First-principles data

compound, symmetry, system, theory, remark, result, measured
AlVO₃, No. 161, -, DFT-PBE, doubtful: it includes the strain energy of another functional's geometry, formation energy -2.5 eV/atom, -
cubic BZO, No. 221, -, DFT-PBE, -, lowest optical phonon at the zone centre (negative if imaginary) 98.98 cm⁻¹, -
GeSiO4, I-4, -1% uniaxial strain along [001], DFT-PBEsol, -, "energy relative to the unstrained cell 0.261 meV/atom; uniaxial stress, positive in tension -0.460 GPa", -
NiPbS₂, No. 164, -, DFT-PBEsol, -, density 7.537 g/cm³; mean distance to the nearest neighbour 2.501 Å; lattice constant a 3.461 Å; lattice constant c 7.010 Å; mean distance from the Pb site to its 8 nearest neighbours 3.182 Å, -
CaH₂O₂, -, "isolated sheet, -3% biaxial strain in its plane", HSE06@PBE, -, ionization potential 6.3 eV, -
cubic rubidium nickel fluoride, No. 221, -, PET-OMat-S+D3(BJ) (machine-learned potential), -, volume 14 Å³/atom, RbNiF3 (P63/mmc): volume 14.09 Å³/atom (diffraction)
CoAg2Cu, P2/m, +1.6% biaxial strain in the (010) plane, DFT-PBEsol, -, lattice constant a 4.755 Å; lattice constant b 2.632 Å; lattice constant c 4.845 Å; density 9.865 g/cm³; mean distance to the nearest neighbour 2.632 Å; shortest distance from Co to its first shell of neighbours 2.632 Å, -
NaLiTe₂, No. 194, at 1.5 GPa, SevenNet-0 (machine-learned potential), -, volume 27 Å³/atom, -
TaNbO₅, No. 31, +3% biaxial strain in the (001) plane, PET-OMat-S (machine-learned potential), -, volume 15 Å³/atom, -
HfZrNbN₃, No. 107, +2% biaxial strain in the (001) plane, DFT-PBEsol, -, strain normal to the (001) plane -0.697 %, -
In2GaAlO6, P-6m2, -, DFT-PBE, -, electron effective mass 0.22 m_e, -
KBiHf₂O₆, No. 121, -, DFT-PBEsol, -, calculated smallest direct gap 2.469 eV, -
CsCdI2Br, Pmmm, -, DFT-PBEsol, -, lowest optical phonon at the zone centre (negative if imaginary) 16.04 cm⁻¹; mean electronic relative permittivity 4.573, -
WSeTe, -, isolated sheet, DFT-PBE, -, mean distance to the nearest neighbour 2.611 Å; height between the outermost atoms 3.675 Å; lattice constant a 3.441 Å; lattice constant b 5.944 Å; mean distance from the W site to its 6 nearest neighbours 2.646 Å, -
NaYMn₂O₆, No. 31, -, PBE+U, -, formation energy -2.4 eV/atom, -
copper aluminum telluride, No. 156, -, PBE0, -, calculated band gap 0.5 eV, CuAlTe2 (I-42d): band gap 2.06 eV (approximate)
NaLiNb2O6, R3, -, mBJ, -, hole mass (harmonic mean over directions) 3.342 m_e, -
HfZr₃O₈, No. 21, -, DFT-HSE06, -, calculated smallest direct gap 5.699 eV, -
cubic perovskite lead zirconium oxide, -, -, DFT-r2SCAN, -, formation energy -2.7 eV/atom, -
double perovskite Cs₂InSbBr₆, -, -3% biaxial strain in the (111) plane, DFT-r2SCAN, -, volume 39 Å³/atom, -
fcc iridium, No. 225, -, DFT-PBEsol, -, density of states within about 0.2 eV of the Fermi level 0.898 states/eV per atom; mean Fermi velocity 8.019 10⁵ m/s; shear modulus (Hill average) 242.5 GPa; Young's modulus (Hill average) 602.9 GPa; elastic constant C11 644.8 GPa; elastic constant C12 263.9 GPa, "shear modulus 209 GPa (fcc), Young's modulus 530 GPa, C11 580 GPa (fcc, 298 K), C12 242 GPa (single crystal, 300 K)"
KInTe₂, No. 140, -, DFT-PBE, -, electron effective mass 0.29 m_e, -
Mg₁₀GaBi, No. 5, -, SCAN, "doubtful: the k-mesh, or the interpolation on it, may be too coarse", density of states within about 0.4 eV of the Fermi level 0.406 states/eV per atom, -
GaBiO3, R-3c, -, revPBE, -, electron effective mass 0.45 m_e, -